Computed values

Formula  Space group  Theory  Result  lab value
AlTi3O6  P2/c  r2SCAN  volume 9.9 Å³/atom  -
orthorhombic MoPO4  Cmcm, orthorhombic  r2SCAN+U  density 4.46 g/cm³  -
monoclinic Ta(CN2)N  C2/m, monoclinic  r2SCAN+rVV10  formation energy -0.58 eV/atom  -
orthorhombic MgPdBi2  Pmn2_1, orthorhombic  r2SCAN+rVV10  volume 25.2 Å³/atom  -
cubic AlN  Fd-3, cubic  HSE06  calculated band gap 3.96 eV  AlN (wurtzite, P63mc): band gap = 6.2 eV (300 K, direct)
rhombohedral As2Se3  R-3m, rhombohedral  r2SCAN+D4  calculated band gap 0.60 eV  As2Se3 (P21/c): band gap = 1.99 eV (single crystal, 10 K, electroabsorption)
triclinic RbSrSi2NH6F22  P1, triclinic  r2SCAN  volume 12.9 Å³/atom  -
orthorhombic RbN  Immm, orthorhombic  r2SCAN+rVV10  density 3.36 g/cm³; energy above competing phases 58 meV/atom; cohesive energy 2.94 eV/atom  -